| Compound | Space group | Case | Theory | Remark | Result | experimental value |
|---|---|---|---|---|---|---|
| LiFePO4 | Pnma | -0.8% biaxial strain in the (100) plane | PBE | not the ground state | length of lattice vector a 10.49 Å; unit cell dimension b 5.987 Å; unit cell dimension c 4.695 Å; mass per unit volume 3.553 g/cm³; nearest-neighbor distance averaged over all atoms 1.700 Å; min. Fe–1NN distance 2.047 Å | LiFePO4 (olivine, Pnma): a = 4.695, b = 10.319, c = 6.003 Å (powder, 300 K, Pbnm setting, X-ray diffraction, on the paper's own axes); unstrained LiFePO4 (triphylite, Pnma): density 3.58 g/cm³ (specific gravity) |
| hafnium zirconium nickel silicide Hf2ZrNiSi4 | No. 6 | under uniaxial strain of -1% in the [010] direction | r2SCAN | - | length of lattice vector a 5.114 Å; unit cell dimension b 3.715 Å; unit cell dimension c 6.952 Å; mass per unit volume 7.901 g/cm³; nearest-neighbor distance averaged over all atoms 2.470 Å; min. Si–1NN distance 2.266 Å | - |
| indium aluminum nitride InAl5N6 | No. 157 | - | PBE | - | length of lattice vector a 5.540 Å; unit cell dimension c 5.146 Å; mass per unit volume 4.052 g/cm³; nearest-neighbor distance averaged over all atoms 1.920 Å | - |
| Fe2ReO6 | P42/mnm | - | PBE+U | - | length of lattice vector a 4.647 Å; unit cell dimension c 9.143 Å | - |
| hafnium zirconium oxide HfZr3O8 | No. 115 | - | PBE | - | length of lattice vector a 3.614 Å; unit cell dimension c 10.54 Å; mass per unit volume 7.001 g/cm³; nearest-neighbor distance averaged over all atoms 2.076 Å; min. O–1NN distance 2.068 Å; distance from O to its farthest first-shell neighbor 2.079 Å | - |
| sodium antimonide NaSb | No. 123 | - | PBEsol | - | length of lattice vector a 3.237 Å; unit cell dimension c 4.806 Å; mass per unit volume 4.771 g/cm³; nearest-neighbor distance averaged over all atoms 3.237 Å; min. Sb–1NN distance 3.237 Å; distance from Sb to its farthest first-shell neighbor 3.319 Å | NaSb (monoclinic, P21/c): density 4.03 g/cm³ (calculated density) |
| S5Se3Sn4 | No. 156 | - | PBE+D3(BJ) | - | length of lattice vector a 3.730 Å; unit cell dimension c 23.65 Å; mass per unit volume 5.083 g/cm³; nearest-neighbor distance averaged over all atoms 2.634 Å; min. S–1NN distance 2.598 Å; distance from S to its farthest first-shell neighbor 2.606 Å | - |
| gallium aluminum nitride GaAlN2 | No. 166 | ε_biax = -1% in the (0001) plane | PBEsol | - | length of lattice vector a 2.896 Å; unit cell dimension c 14.37 Å; mass per unit volume 5.952 g/cm³; nearest-neighbor distance averaged over all atoms 2.042 Å; min. N–1NN distance 2.028 Å; distance from N to its farthest first-shell neighbor 2.086 Å | - |